Computed values

r2SCAN+rVV10 run on C5H4N2O2 in P21/m, at 1 GPa (remark: doubtful) finished: effective mass of electrons = 2.94 m_e
PET-MAD-S 1.6 (machine-learned potential) run on Ca2Au6In in Fm-3m finished: formation energy per atom = -0.5 eV/atom
PET-MAD-S 1.6+D3(BJ) (machine-learned potential) run on GeS2 in P42/nmc, at 1 GPa finished: V/N = 22 Å^3/atom [measured: GeS2 (I-42d) at ambient pressure: volume = 22.88 Å³/atom (diffraction)]
BEEF-vdW run on KNa5As2 in Immm finished: lowest zone-center optical phonon frequency (negative if imaginary) = 34.97 cm^-1
MS-B86bl run on Pt2Co5Cu in Cmmm (remark: doubtful: it includes the strain energy of another functional's geometry) finished: formation energy per atom = -0.1 eV/atom
hybrid DFT (HSE06) run on Mg6MnO8 in Fm-3m, +1% uniaxial strain along [001] finished: calculated energy band gap = 4.1 eV
rVV10 run on Nb2MoReSe8 in P3m1, -3% (0001) biaxial strain, out-of-plane dimension fixed finished: density of states within about 0.4 eV of the Fermi energy = 0.611 states/eV per atom, E_strained − E_unstrained = 22.59 meV/atom, average in-plane stress (σ_xx + σ_yy)/2 (tensile > 0) = -5.351 GPa
DFT-PBEsol run on Al2PSb in I-42d (remark: doubtful) finished: effective mass of electrons = 0.32 m_e
DFT-PBEsol run on Zn2PtO4 in Imma, ordered Imma structure with 46% unlike-atom pairs finished: ΔE relative to the Cmmm configuration = 209.2 meV/atom
DFT (r2SCAN) run on MnGaSbS in R3m (remark: not the ground state) finished: V/N = 26 Å^3/atom
DFT (LDA) run on CaZn2O3 in Immm finished: effective mass of electrons = 0.30 m_e
MACE-MPA-0 (machine-learned potential) run on La3Ag3Bi4 in I-43d finished: G_VRH = 28.85 GPa, Young's modulus (Voigt–Reuss–Hill average) = 73.52 GPa, C11 = 90.06 GPa, C12 = 36.29 GPa, C44 = 30.25 GPa, Poisson's ratio from the Hill-averaged bulk and shear moduli = 0.274
DFT-PBEsol run on TaNbCN in R-3m finished: V/N = 11 Å^3/atom
hybrid DFT (HSE06) run on CdZn6Se7 in R3m, +1.5% biaxial strain in the (0001) plane, other dimensions held finished: mean nearest-neighbour (NN) spacing = 2.493 Å, minimum distance from Se to its nearest neighbors = 2.476 Å, longest center-to-vertex distance in the Se coordination polyhedron = 2.664 Å
EAM (force field) run on MgZrPd2 in P6_3/mmc (remark: doubtful: it relaxed to a cell whose proportions differ from the given one's by over 8%) finished: V/N = 19 Å^3/atom
DFT-PBEsol run on NbIr2 in Fd-3m finished: density of states within about 0.2 eV of the Fermi energy = 1.249 states/eV per atom, G_VRH = 140.9 GPa, Young's modulus (Voigt–Reuss–Hill average) = 367.0 GPa, C11 = 449.4 GPa, C12 = 238.8 GPa, C44 = 171.3 GPa
DFT-PBEsol run on AgGaO2 in Pna21, -1% biaxial strain in the (100) plane finished: median optical excitation energy = 3.725 eV, E_strained − E_unstrained = 1.216 meV/atom, average in-plane stress (σ_xx + σ_yy)/2 (tensile > 0) = -1.222 GPa
DFT-PBEsol run on Ga4Si3GeO14 in R-3m finished: effective mass of electrons = 0.26 m_e
DFT (LDA) run on titanium carbide in P6_3/mmc, at a pressure of 2 GPa finished: density of states within about 0.2 eV of the Fermi energy = 0.262 states/eV per atom, mean Fermi velocity ⟨v_F⟩ = 4.237 10⁵ m/s
vdW-DF-C09 run on MnFeCoNi in Pmmm, at 3 GPa finished: net spin moment = 0.0 Bohr magnetons per atom [measured: MnFeCoNi (fcc, Fm-3m) at ambient pressure: saturation moment per atom = 0.19 μB (as-cast, not at 0 K)]
rVV10 run on C10H10Cl4N2Pt in C2/m finished: lowest zone-center optical phonon frequency (negative if imaginary) = 40.93 cm^-1
AM05 run on Ga2Sb2Te5Se in P1 (remark: doubtful) finished: orientationally averaged effective hole mass (harmonic average) = 0.474 m_e
hybrid DFT (HSE06) run on tin telluride in P6_3/mmc, B4-type starting model finished: calculated energy band gap = 0.7 eV [measured: SnTe (Fm-3m): band gap = 0.2 eV]
PBEsol+U run on Bi2RuAlO6 in R-3m finished: density of states within about 0.2 eV of the Fermi energy = 0.325 states/eV per atom, electron spin polarization in an energy window around E_F = -87.97 %, max. atomic spin moment m_s = 0.792 Bohr magnetons
DFT (r2SCAN) run on Zr3O in P-31c finished: V/N = 18 Å^3/atom [measured: Zr3O (R-3c): volume = 17.83 Å³/atom (diffraction)]
DFT-PBEsol run on Mn6Si3Ge in R3m, at a pressure of 6 GPa finished: relative change in volume ΔV/V_0 = -2.909 %
SevenNet-l3i5 (machine-learned potential) run on MoNb3CrN5 in Imm2 (remark: without LO-TO splitting) finished: ω_max(Γ) = 567 cm^-1
hybrid DFT (HSE06) run on LuB12 in Fm-3m finished: formation energy per atom = -0.2 eV/atom
EV93 run on InAlCl6 in C2, +1% uniaxial strain along [100] finished: median optical excitation energy = 9.815 eV
optB88-vdW run on PtPdSi2 in P2_1/m, -3% (100) biaxial strain, out-of-plane dimension fixed finished: density of states within about 0.2 eV of the Fermi energy = 0.243 states/eV per atom, E_strained − E_unstrained = 33.26 meV/atom, average in-plane stress (σ_xx + σ_yy)/2 (tensile > 0) = -12.38 GPa
r2SCAN0 run on Cd2GaBiO6 in R3 finished: calculated energy band gap = 2.5 eV
DFT (r2SCAN) run on KScRu2O6 in P4/mmm, at a pressure of 12 GPa finished: density of states within about 0.2 eV of the Fermi energy = 0.498 states/eV per atom